DFT results

## cubic ScGa₃P₄ [P4̄3m, No. 215]
HSE06 results
magnetic moment: 0.00 μB/atom

## orthorhombic Er₃Au [Pnma, No. 62]
r2SCAN results
remark: 4f moments left out
magnetic moment: 0.00 μB/atom

## cubic VCoRhSi [F4̄3m, No. 216]
r2SCAN results
magnetic moment: 0.75 μB/atom

## tetragonal BaRuSbF [P4/nmm, No. 129]
r2SCAN results
magnetic moment: 0.00 μB/atom

## C15b LuMgNi₄
PBEsol results
magnetic moment: 0.00 μB/atom

## triclinic Na₄(CO₃)F₂ [P1, No. 1]
r2SCAN results
magnetic moment: 0.00 μB/atom

## orthorhombic NaCaSb [Pnma, No. 62]
r²SCAN+rVV10 results
magnetic moment: 0.00 μB/atom

## monoclinic ZnB₂O₄ [P2₁/c, No. 14]
r2SCAN results
magnetic moment: 0.00 μB/atom

## hexagonal Ni₂PSe [P6̄m2, No. 187]
PBE results
magnetic moment: 0.00 μB/atom

## hexagonal TiIrGe [P6₃/mmc, No. 194]
PBE results
magnetic moment: 0.00 μB/atom

## Ag2MgO4 [P2/m]
r²SCAN+rVV10 results
magnetic moment: 0.00 μB/atom

## orthorhombic TaB [Pnma, No. 62]
PBE results
magnetic moment: 0.00 μB/atom

## orthorhombic BaFe₂O₄ [Pmna, No. 53]
r²SCAN+U results
magnetic moment: 0.00 μB/atom

## monoclinic Na₂Ni₂TiO₅ [Cm, No. 8]
r²SCAN+U results
magnetic moment: 0.00 μB/atom

## cubic YPtAl [P2₁3, No. 198]
r2SCAN results
magnetic moment: 0.00 μB/atom

## trigonal Li₃Zn₂ScS₅ [P3m1, No. 156]
r2SCAN results
magnetic moment: 0.00 μB/atom

## tetragonal Mn₆Ir₂N [I4/mmm, No. 139]
r2SCAN results
remark: the magnetic order is undecided
magnetic moment: 0.06 μB/atom

## orthorhombic LiFeAs [Pnma, No. 62]
PBE results
magnetic moment: 0.00 μB/atom

## CsPt2O6 [Fd-3m]
r2SCAN results
remark: the magnetic order is undecided
magnetic moment: 0.33 μB/atom

## tetragonal La₂PdIn₈ [P4/mmm, No. 123]
r2SCAN results
magnetic moment: 0.00 μB/atom

## orthorhombic CrTiO₄ [Cmmm, No. 65]
r2SCAN results
magnetic moment: 0.33 μB/atom

## hexagonal KUF₄ [P6̄, No. 174]
r2SCAN results
magnetic moment: 0.50 μB/atom

## VOF3 [P42nm]
HSE06+D3 results
magnetic moment: 0.00 μB/atom

## tetragonal K₂NiO₂ [I4/mmm, No. 139]
PBE results
magnetic moment: 0.00 μB/atom

## trigonal LiYSe₂ [P3m1, No. 156]
HSE06 results
magnetic moment: 0.00 μB/atom

## cubic RbKO [P4̄3m, No. 215]
r2SCAN results
magnetic moment: 0.00 μB/atom

## triclinic P₂I₂Br₂ [P1̄, No. 2]
rev-vdW-DF2 results
magnetic moment: 0.00 μB/atom

## AgBiS2 [P3m1]
r²SCAN+D4 results
magnetic moment: 0.00 μB/atom

## LiEu2Si3 [C2/m]
r2SCAN results
magnetic moment: 0.00 μB/atom

## orthorhombic Li₂CoCl₄ [Cmmm, No. 65]
r2SCAN results
magnetic moment: 0.00 μB/atom
lab value: saturation moment per atom = 0.34 μB (powder, in a saturating field, 2.5 K, SQUID magnetisation at 70 kOe)

## monoclinic Y₂SnSe₅ [C2/c, No. 15]
r²SCAN+rVV10 results
magnetic moment: 0.00 μB/atom

## monoclinic K₂NaAlH₅ [C2, No. 5]
r2SCAN results
magnetic moment: 0.00 μB/atom